Simulation summary

[r2SCAN] BaSrV4Mo2O16 (space group C2/m): V/N = 15.5 Å3/atom
[HSE06] SiO2, (10-11) film, about 14 Å thick, with S for the outermost O: E_vac − E_VBM = 7.25 eV
[PBEsol] Li2Cu2TiS4(001) surface (space group I-42m), 16.8 Å film: E_vac − E_CBM = 2.13 eV
[r2SCAN+D3(BJ)-ATM] CdAl4P4Se (space group R3m), neutral Al-on-P antisite (site 1 of 4), 40-atom cell (remark: doubtful): total spin magnetic moment of the cell = 0.222 Bohr magnetons, largest atomic spin magnetic moment = 0.042 Bohr magnetons
[PBEsol] CuIrS2 (space group C2/m), (001) surface, 12.2 Å film: E_vac − E_CBM = 4.73 eV
[PBEsol] Cs4Au2Cu2TeSe2S (space group P1) (remark: doubtful: it relaxed to a cell whose proportions differ from the given one's by over 8%): conduction-band effective mass = 0.33 mₑ
[PET-OMAD-S (machine-learned potential)] Nb5Ga3 (space group I4/mcm): V/N = 16.5 Å3/atom [experimental value: volume 16.78 Å³/atom (diffraction)]
[rMS-RPBEl] MgY2Te4 (space group I41/amd), Bi substituting for Mg, 1 in 4 (remark: doubtful: it includes the strain energy of another functional's geometry): substitution energy = 2.58 eV
[MACE-MPA-0+D3(BJ) (machine-learned potential)] RhTeCl (space group C2/m), sheet, 1 layer: cleavage energy = 0.50 J m-2
[HSE06] sodalite-type Ca4Al6O13, arsenic dopant on an aluminum site (As_Al), 16.7% As: computed largest eigenvalue gap in the neighborhood of the Fermi level = 4.707 eV, computed energy of the lowest unoccupied state relative to the highest occupied state = 4.707 eV
[LDA] ordered InAs0.5Sb0.5 (space group P4/nmm) (remark: doubtful: it includes the strain energy of another functional's geometry): formation enthalpy = -0.02 eV/atom
[PBEsol] FeCo14Ge (space group P4/mmm), neutral Co vacancy (site 1 of 5), 32-atom cell, from the pure elements: energy of formation = 2.35 eV
[PBEsol+DMFT] MnCr2TaO8 (space group Cmmm) (remark: not the ground state): maximum long-time d-shell magnetic moment in the paramagnetic phase = 2.845 Bohr magnetons, maximum instantaneous local moment of a d shell = 3.047 Bohr magnetons
[r2SCAN+D4] Ba2SiO4(010) surface (space group P21/m), 11.4 Å film: E_vac − E_VBM = 5.35 eV
[HSE06] HgZn7S7Te (space group Pm), Cl substituting for S (site 4 of 7), 7.14% Cl: computed largest eigenvalue gap in the neighborhood of the Fermi level = 1.133 eV, computed energy of the lowest unoccupied state relative to the highest occupied state = 0.000 eV
[PBEsol+DMFT] VRh3 (space group Pm-3m): maximum long-time d-shell magnetic moment in the paramagnetic phase = 0.126 Bohr magnetons, maximum instantaneous local moment of a d shell = 1.856 Bohr magnetons